Crystal, Space group, Case, Functional, Remark, Result, expt.
Rh4ZnMgO8, "F-43m, no. 216", -, DFT-PBE, -, average volume per atom 11.4 Å3/atom, -
Sc4YN5, "Immm, no. 71", "neutral N-site vacancy (site 2 of 3), relative to the pure elements, supercell of 30 atoms", optB88-vdW, doubtful: it includes the strain energy of another functional's geometry, formation energy 3.98 eV, -
Nb3TaN4O4, "Cm, no. 8", -, DFT-PBEsol, -, average distance between Ta and its 6 nearest neighbours 2.062 Å; average distance between Nb and its 6 nearest neighbours 2.049 Å, -
Pt2Zn3La, "P6/mmm, no. 191", -, DFT-PBE, -, electronic density of states near the Fermi level (within about 0.4 eV) 0.468 states/eV per atom, -
BaCl2, "Pnma, no. 62", "neutral Cl-site vacancy (3-fold site), calculated in a cell of 24 atoms", DFT-PBEsol, -, total magnetic moment per cell 1.004 Bohr magnetons; largest single-site spin moment (m_max) 0.021 Bohr magnetons, -
anti-Ruddlesden–Popper Bi2Ca4O, -, -, MACE-MPA-0 (machine-learned potential), -, average volume per atom 27.4 Å3/atom, -
Al5Pt2NiCoRu, "Amm2, no. 38", -, PET-OMat-S (machine-learned potential), -, isotropic aggregate V_S 2.659 km/s; Debye temperature from elastic wave velocities 374.5 K, -
ZnGaInO4, "R3m, no. 160", "neutral In-site vacancy, relative to the pure elements, supercell of 28 atoms", PET-OMat-S (machine-learned potential), -, formation energy 8.13 eV, -
B2 AlFe(110) slab, -, thickness t = 8.0 Å, DFT-PBEsol, -, surface energy 2.22 J m-2, -
zinc-blende AlN, -, -, DFT-PBE, doubtful: it includes the strain energy of another functional's geometry, ΔH_f -1.39 eV atom⁻¹, "AlN (hexagonal, P63mc): formation enthalpy -318.2 kJ/mol"
AgKSiO3, "C2/c, no. 15", -, DFT-PBEsol, -, cell length a 6.128 Å; b 10.98 Å; lattice constant c 5.059 Å; calculated density 4.388 g/cm3; average nearest-neighbor distance 1.885 Å; lattice angle β of the conventional cell 97.13 degrees, -
ZnGeN2(11-20) slab, "R3m, no. 160", thickness t = 6.4 Å, DFT-PBEsol, -, CBM depth below vacuum 4.87 eV, -
HgMgSeTe, "R3m, no. 160", -, HSEsol, -, calculated largest energy gap near the Fermi level 0.946 eV; calculated occupied-unoccupied gap 0.946 eV, -
Sn2TiSe6, "R-3, no. 148", "neutral interstitial Li, calculated in a cell of 36 atoms", DFT (LDA), -, electronic density of states near the Fermi level (within about 0.4 eV) 0.437 states/eV per atom, -
Cu6Pt(100) slab, "C2/m, no. 12", thickness t = 4.3 Å, DFT-PBE, -, work function Φ 4.66 eV, -
half-Heusler BiPtLu, -, -, DFT (LDA), -, cell length a 6.531 Å, "a = 6.58 Å (half-Heusler (MgAgAs type), single crystal, X-ray diffraction)"
B2NP, P3m1, "neutral B vacancy (3-fold site), 36-atom cell, from the pure elements", DFT (LDA), doubtful: it includes the strain energy of another functional's geometry, formation energy 0.40 eV, -
GaInO3(0001) slab, "R-3, no. 148", thickness t = 14.1 Å, DFT-PBEsol, -, valence band maximum below the vacuum level 6.21 eV, -
Mo3CrC2N2, "P-3m1, no. 164", -, DFT-PBEsol, doubtful, lowest q = 0 optical phonon frequency ν_opt (minus sign if imaginary) 154.2 cm-1, -
HgCdSTe(11-20) slab, "P3m1, no. 156", thickness t = 8.9 Å, PET-MAD-S 1.6+D3(BJ) (machine-learned potential), -, surface energy 0.26 J m-2, -
Nb2O5, Pbam, -, MACE-MPA-0 (machine-learned potential), -, average volume per atom 17.7 Å3/atom, Nb2O5 (C2/c): volume 11.91 Å³/atom (diffraction)
In2AlAs3, I-4m2, "(100) surface, 8.4 Å film", HSE06@PBE, -, CBM depth below vacuum 3.69 eV, -
NiPdGeSi, "P21/m, no. 11", -, PET-OMat-S (machine-learned potential), -, lowest q = 0 optical phonon frequency ν_opt (minus sign if imaginary) 95.42 cm-1, -
HgCuZr4(101) slab, "P4/mmm, no. 123", thickness t = 9.3 Å, vdW-DF-cx, -, electronic density of states near the Fermi level (within about 0.2 eV) 1.044 states/eV per atom, -